Calculated properties

Task: estimate the PBEsol result for Li3RbS2 (C2/m, monoclinic) (under biaxial strain of +2.25% in the (100) plane).
Answer: atomic volume 20.9 A^3/atom

Q: What does MACE-MPA-0 (machine-learned potential) give for Cl4LiLu (I41/a, tetragonal) (under biaxial strain of +2.4% in the (100) plane)?
A: The atomic volume is 23.2 A^3/atom.

Q: What does HSE06 give for C3TaTi3 (Cmcm, orthorhombic) (under biaxial strain of -1.6% in the (010) plane)?
A: The atomic volume is 11.2 A^3/atom.

Task: estimate the PET-OMAD-S (machine-learned potential) result for NbV5 (Cmmm, orthorhombic) (under biaxial strain of -1.5% in the (001) plane).
Answer: atomic volume 13.6 A^3/atom

Q: What does PBEsol give for HgO6Zn5 (C2/m, monoclinic)?
A: The atomic volume is 10.6 A^3/atom.

Measurements on PdSe (P42/mbc) find a volume of 19.50 Å³/atom (153 K, diffraction).
Q: What does optB86b-vdW give for PdSe (R-3m)?
A: The atomic volume is 19.4 A^3/atom.

Q: What does r2SCAN give for Ni2TaZn (P4/mmm, tetragonal)?
A: The atomic volume is 12.8 A^3/atom.

Task: estimate the Stillinger-Weber (force field) result for Cd3STe4Zn2 (Cm, monoclinic) (2 GPa).
Answer: atomic volume 28.6 A^3/atom

Q: What does r2SCAN give for AgCu4Ga (Cmmm, orthorhombic)?
A: The atomic volume is 13.0 A^3/atom.

Task: estimate the PET-MAD-S 1.6 (machine-learned potential) result for S2Se3Sn5 (I4/mmm, tetragonal).
Answer: atomic volume 26.4 A^3/atom

Task: estimate the HSE06+D3 result for Br3F (Cmc21).
Answer: atomic volume 31.4 A^3/atom

Q: What does vdW-DF-C09 give for Hg5S3Se2 (Cm, monoclinic)?
A: The atomic volume is 27.6 A^3/atom.

Task: estimate the r2SCAN result for O4Ti2Zn (Fd-3m, cubic).
Answer: atomic volume 10.8 A^3/atom

Q: What does PET-MAD-S 1.6 (machine-learned potential) give for S6Ta3Tl2 (R32, rhombohedral)?
A: The atomic volume is 22.0 A^3/atom.

Task: estimate the HSE06 result for Al3Se2Te2 (C2/m, monoclinic).
Answer: atomic volume 23.4 A^3/atom

Q: What does r2SCAN give for Co6Ge6Hf (P6/mmm, hexagonal) (under biaxial strain of -0.8% in the (10-10) plane)?
A: The atomic volume is 12.7 A^3/atom.